Calculated properties

Task: estimate the HSE06+D3 result for orthorhombic AgNCO (No. 63) (+2% biaxial strain in the (100) plane, other dimensions held) (remark: doubtful: it relaxed to a cell whose proportions differ from the given one's by over 8%; without LO-TO splitting).
Answer: highest zone-center phonon 2283 cm⁻¹

Q: What does SevenNet-0 (machine-learned potential) give for TaW3 (P4/nmm)?
A: The lowest optical phonon at the zone centre (negative if imaginary) is 33.22 cm⁻¹.

Q: What does OFR2 give for L12 FePd3 (+1.5% biaxial strain in the (110) plane)?
A: The volume is 14.3 Å³ per atom.

Task: estimate the PBEsol result for tetragonal Ti2Pt2NiCuAl2 (No. 115) (-3% uniaxial strain along [001]).
Answer: volume 13.9 Å³ per atom

Task: estimate the LDA result for SrPb2O2F2 (C2/m).
Answer: electron effective mass 0.84 electron masses

Q: What does AM05 give for tetragonal Cs2GeCl5I (No. 107)?
A: The formation energy is -1.49 eV per atom.

Task: estimate the PBEsol result for rhombohedral RbRhO2 (No. 166).
Answer: shear modulus (Hill average) 73.32 GPa, Young's modulus (Hill average) 184.8 GPa, elastic constant C11 277.8 GPa, elastic constant C12 77.11 GPa and elastic constant C13 69.45 GPa

Measurements on Ge3N4 (phase not stated) find a formation enthalpy of -15.1 kcal/mol (298 K).
Task: estimate the GAM result for α-Ge3N4 (remark: doubtful: it includes the strain energy of another functional's geometry).
Answer: formation energy 0.08 eV per atom

Task: estimate the PBEsol result for hexagonal InSnSb (No. 186).
Answer: elastic constant C44 29.78 GPa, Poisson's ratio (Hill average) 0.294, longitudinal speed of sound in a polycrystal 3.117 km/s, transverse speed of sound in a polycrystal 1.684 km/s and elastic Debye temperature 182.4 K

Task: estimate the MACE-MPA-0 (machine-learned potential) result for hexagonal ordered Si0.5Sn0.5 (No. 186) (-1% biaxial strain in the (0001) plane).
Answer: lowest optical phonon at the zone centre (negative if imaginary) 34.45 cm⁻¹

Task: estimate the PBEsol result for orthorhombic Nb3MoCN2 (No. 44) (remark: without LO-TO splitting).
Answer: highest zone-center phonon 658 cm⁻¹

Task: estimate the HSEsol+SOC result for HfCu2Zn (P4/mmm).
Answer: density of states within about 0.2 eV of the Fermi level 0.625 states/eV per atom

Task: estimate the HSE03 result for cubic Mn2CoSn (No. 216) (-2.4% uniaxial strain along [111]).
Answer: density of states within about 0.2 eV of the Fermi level 0.346 states/eV per atom, spin polarisation near the Fermi level -23.64 %, largest spin moment on one atom 4.000 μB, energy relative to the unstrained cell 5.586 meV/atom and uniaxial stress, positive in tension -5.439 GPa

Q: What does r2SCAN give for tetragonal CSi5 (No. 119) (remark: without LO-TO splitting)?
A: The highest zone-center phonon is 601 cm⁻¹.

Task: estimate the r2SCAN result for ThCr2Si2-type SrCo2Si2 (+0.5% biaxial strain in the (001) plane).
Answer: lowest optical phonon at the zone centre (negative if imaginary) 153.6 cm⁻¹

Task: estimate the PET-OMat-S (machine-learned potential) result for Mg2Cd2S3Se (R3m).
Answer: bulk modulus 51 GPa

Task: estimate the PBEsol result for tetragonal VW3 (No. 123).
Answer: lowest optical phonon at the zone centre (negative if imaginary) 154.5 cm⁻¹, resistivity from phonons at 300 K (in the basal plane) 4.161 μΩ cm, resistivity from phonons at 300 K (along c) 4.141 μΩ cm, electron-phonon coupling constant λ 0.173 and electrons' mean free path at 300 K 24.91 nm

Task: estimate the BEEF-vdW result for tetragonal Bi2O2Te (No. 139).
Answer: density of states within about 0.4 eV of the Fermi level 0.076 states/eV per atom and highest zone-centre vibration of the computed cell 421.2 cm⁻¹

Task: estimate the evGW0@r2SCAN result for rhombohedral ordered Ga0.5Al0.5N (No. 160) (at 2 GPa).
Answer: computed smallest direct gap 4.591 eV

Experiment gives MnB2 (P6/mmm) a band gap of 0 eV (a metal, no gap).
Q: What does r2SCAN give for hexagonal MnB2 (No. 194)?
A: The computed band gap is 0.00 eV.

Q: What does LDA give for orthorhombic ordered In0.2Al0.8Sb (No. 44)?
A: The formation energy is -0.18 eV per atom.

Task: estimate the PBEsol result for monoclinic ordered Al1.5Ga0.5O3 (No. 7).
Answer: lowest optical phonon at the zone centre (negative if imaginary) 164.2 cm⁻¹, mean electronic relative permittivity 3.736 and long-wavelength refractive index (mean over directions) 1.933

Task: estimate the r2SCAN result for orthorhombic La2In2O2Se3S (No. 26) (remark: without LO-TO splitting).
Answer: highest zone-center phonon 553 cm⁻¹

Q: What does HSE06 give for tetragonal MoPt4 (No. 87) (-0.5% biaxial strain in the (001) plane)?
A: The computed band gap is 0.00 eV.

Q: What does PBEsol give for tetragonal CaAg2Ge2 (No. 139) (-2% uniaxial strain along [110])?
A: The lowest optical phonon at the zone centre (negative if imaginary) is 61.95 cm⁻¹.

Task: estimate the HSE06 result for trigonal Ag2GaInO4 (No. 164).
Answer: computed band gap 1.75 eV

Q: What does PBEsol give for trigonal Pb2SiGe2C (No. 156)?
A: The density of states within about 0.4 eV of the Fermi level is 0.204 states/eV per atom, the shear modulus (Hill average) is 27.84 GPa, the Young's modulus (Hill average) is 72.48 GPa, the elastic constant C11 is 101.3 GPa, the elastic constant C12 is 40.43 GPa and the elastic constant C13 is 38.18 GPa.

As measured, unstrained AgAlS2 (I-42d) has a band gap of 3.13 eV (single crystal, room-temperature gap).
Task: estimate the B1WC result for trigonal AgAlS2 (No. 156) (+1% biaxial strain in the (10-10) plane, other dimensions held).
Answer: computed band gap 2.66 eV

Task: estimate the r2SCAN result for tetragonal In4As2PSb (No. 82).
Answer: volume 29.3 Å³ per atom

Task: estimate the revM06 result for monoclinic KNa2POS3 (No. 8) (+3% biaxial strain in the (001) plane).
Answer: computed band gap 5.83 eV

Q: What does r2SCAN give for tetragonal LaNiSn2Ge (No. 107)?
A: The density is 7.601 g/cm³, the mean distance to the nearest neighbour is 2.611 Å, the lattice constant a is 4.641 Å, the lattice constant c is 10.30 Å and the mean distance from the La site to its 17 nearest neighbours is 3.489 Å.

Q: What does r2SCAN give for SrInAlTe4 (P4/nbm)?
A: The volume is 35.8 Å³ per atom.